| Crystal | Symmetry | System | experiment | Method | Remark | Result |
|---|---|---|---|---|---|---|
| Cu2MgSnSe4 (copper magnesium tin selenide) | I-4, no. 82 | (123) face | - | r2SCAN | may be polar | surface energy per unit area 0.49 J/m^2 |
| CuSbSe | Pnma, no. 62 | - | - | r2SCAN | - | compression modulus 58 GPa |
| LaAu4Zn6 | P-6m2, no. 187 | - | - | r2SCAN | - | volumetric mass density 11.06 g cm⁻³; energy relative to competing phases 10 meV/atom; cohesive energy (E_coh) 2.81 eV atom⁻¹; density of states at the Fermi level 0.41 per eV per atom |
| Mg2TiRh3 | Cmmm, no. 65 | - | - | r2SCAN | - | volume per atom 14.6 Å³/atom |
| ZrW2O8 (zirconium tungstate) | P-3m1, no. 164 | - | - | rev-vdW-DF2 | - | formation energy per atom -2.58 eV atom⁻¹ |
| Ti3Rh5 | Pbam | - | volume 14.24 Å³/atom (diffraction) | r2SCAN | - | volume per atom 14.4 Å³/atom |
| AlTi3N2 MAX phase(0001) surface | - | slab: large | - | the study of adsorption in BEEF-vdW (on RPBE's structures) | - | BEEF-vdW ensemble uncertainty in the O adsorption energy 0.41 eV |
| Lu6In5SbO18 | P1, no. 1 | - | - | r2SCANh | - | formation energy per atom -2.77 eV atom⁻¹ |
| CaNb2O4 | Pmma, no. 51 | - | - | r2SCAN | - | total magnetic moment per atom 0.00 μ_B/atom |
| AlSn15O32 | Fmmm, no. 69 | - | - | PBEsol | - | formation energy per atom -1.75 eV atom⁻¹ |
| NaY(PO4)F | C2/m, no. 12 | - | - | HSE06 | - | calculated band gap 7.49 eV |
| Ag2CdSnTe4 | I-42m, no. 121 | - | - | the study of doping limits (r2SCAN, against HSE06's band edges) | - | depth of the n-type pinning level below the bottom of the conduction band 0.051 eV; p-type dopability limit above the valence band edge 0.02 eV |
| witherite (BaCO3) | Pnma | gap: HSE06, wavelength: 589, thickness: 500 | refractive index 1.62 (aragonite type, average over the principal directions), size of the birefringence 0.148 (witherite, single crystal, at 589 nm) | r2SCAN with independent particles and HSE06's gap, at long wavelengths | - | independent-particle refractive index in the long-wavelength limit 1.65; long-wavelength birefringence in the independent-particle approximation 0.145 |
| Mn2O(BO3) | P21/c, no. 14 | (011) face, on: anion | - | r2SCAN+U | - | H adsorption energy at an anion site -2.10 eV |
| YPd2Si | Pnma, no. 62 | - | - | r2SCAN | - | volume per atom 17.5 Å³/atom |
| Ra2SrOsO6 | Fm-3m, no. 225 | - | - | r2SCAN | - | elongation of the equilibrium crystal shape 1.01; equilibrium morphology flatness 1.05; area fraction of the dominant facet family in the Wulff shape 14 %; weighted surface energy γ̄ (Wulff shape) 0.937 J/m^2; E_form (5 nm NP) -2.284 eV atom⁻¹; equilibrium morphology sphericity 0.95 |
| GdCo2Ni2B | Cmm2, no. 35 | - | - | r2SCAN | - | volume per atom 12.3 Å³/atom |
| AcNi2 | P6/mmm, no. 191 | - | - | r2SCAN, harmonic | - | lowest zone-centre optical mode frequency calculated with r2SCAN (negative if imaginary) 95 cm⁻¹; largest vibrational wavenumber at the Brillouin-zone centre (r2SCAN, LO shift omitted) 224 cm⁻¹; lowest r2SCAN vibrational frequency among modes that double the unit cell (negative for an imaginary mode) 56 cm⁻¹; r2SCAN imaginary soft-mode frequency (most negative value, 0 if none) 0 cm⁻¹; highest r2SCAN phonon frequency 226 cm⁻¹; r2SCAN phonon frequency averaged over all modes 122 cm⁻¹ |
| NbMoO4 | Cmmm, no. 65 | - | - | r2SCAN+U | - | formation energy per atom -2.58 eV atom⁻¹ |
| omega-zirconium(10-10) surface | P6/mmm, no. 191 | - | Zr (α (hcp), P63/mmc): mean surface energy 1.9 J/m² | r2SCAN | - | surface energy per unit area 2.05 J/m^2 |
| Cs2HgTe | Fm-3m, no. 225 | - | - | HSE06 | - | calculated band gap 2.43 eV |
| ZrTa3N6(10-1) surface | P21/m, no. 11 | - | - | r2SCAN | - | surface energy per unit area 1.49 J/m^2 |
| La2O(CN2)2 | C2/c, no. 15 | - | - | r2SCAN+rVV10 | - | calculated band gap 3.66 eV |
| TiGeO4 | Cmmm, no. 65 | - | - | r2SCAN (on a learned potential's structures, which DFT didn't relax again where its forces were small, with any size correction from that potential's own relaxations) | - | 3D percolation barrier for vacancy-mediated O migration 1.44 eV |
| LaMgGa3O7 | Cmm2, no. 35 | - | - | PBEsol, at the ground state's structure | - | estimated depth of the Ce³⁺ 5d level below the conduction band edge -0.41 eV |
| La4Sb3S | P2/c, no. 13 | - | - | r2SCAN | - | volumetric mass density 6.02 g cm⁻³; energy relative to competing phases 29 meV/atom; cohesive energy (E_coh) 5.02 eV atom⁻¹; density of states at the Fermi level 0.32 per eV per atom |
| LaGaSi | I41md, no. 109 | - | - | r2SCAN+rVV10 | - | elongation of the equilibrium crystal shape 1.05; equilibrium morphology flatness 1; weighted surface energy γ̄ (Wulff shape) 1.167 J/m^2; E_form (5 nm NP) -0.620 eV atom⁻¹; equilibrium morphology sphericity 0.94 |
| Ag2S3 | Fdd2, no. 43 | - | - | r2SCAN+rVV10 | - | formation energy per atom 0.01 eV atom⁻¹ |
| Ca6Pd5 | Immm | (001) surface, slab: large | - | the study of adsorption in HSE06 (starting from r2SCAN's structures) | - | oxygen adsorption energy calculated with the HSE06 hybrid functional -1.76 eV |
| MnPd7Ge2 | I4/mmm, no. 139 | - | - | r2SCAN | - | volume per atom 15.8 Å³/atom |
| Sm3ThAs4 | Cmmm, no. 65 | - | - | r2SCAN+rVV10 | - | volume per atom 26.2 Å³/atom |
| W3Cr | Fm-3m | - | - | r2SCAN | - | modulus of elasticity in shear 150 GPa; elastic modulus 384 GPa |